Q: What does DFT-r2SCAN give for tetragonal MnFe₃Ni₁₂ (space group No. 123) (+0.5% uniaxial strain along [110])?
A: The theoretical E_gap is 0.0 eV.

Q: What does DFT-PBEsol give for rock-salt GaSb?
A: The theoretical E_gap is 0.0 eV.
As measured, GaSb (F-43m) has a band gap of 0.67 eV.

Q: What does SCAN give for scheelite-type CaMoO₄ (-1% biaxial strain in the (001) plane)?
A: The theoretical E_gap is 3.7 eV.
Measurements on unstrained CaMoO4 (I41/a) find a band gap of 3.87 eV (powder, optical band gap).

Q: What does DFT-HSE06 give for tetragonal ScCrO₄ (space group No. 141) (no spin)?
A: The theoretical E_gap is 0.0 eV.